Task: estimate the HSE06 result for BaSr₂AlO₄F in #140.
Answer: calculated energy band gap 6.1 eV

Experiment gives SrHfO3 (Pnma) a band gap of 6.1 eV (film, spectroscopic ellipsometry).
Task: estimate the HSE06 result for orthorhombic perovskite SrHfO₃ in #62.
Answer: calculated energy band gap 5.8 eV

Q: What does HSE06 give for Ba₂AlF₇ in #129?
A: The calculated energy band gap is 7.6 eV.

Q: What does r²SCAN+rVV10 give for La₃Mn₄As₃O₄ in #123?
A: The calculated energy band gap is 0.5 eV.

Task: estimate the r2SCAN result for CsFe2AsSe in I4mm.
Answer: calculated energy band gap 0.6 eV

Q: What does HSE06 give for BaCaSiO₄ in #156?
A: The calculated energy band gap is 6.0 eV.

Q: What does r2SCAN give for NaMn₂FeO₄ in #121?
A: The calculated energy band gap is 0.9 eV.

Measurements on LiCl (phase not stated) find a band gap of 9.4 eV (minimum gap).
Task: estimate the HSE06 result for LiCl in P63mc.
Answer: calculated energy band gap 7.4 eV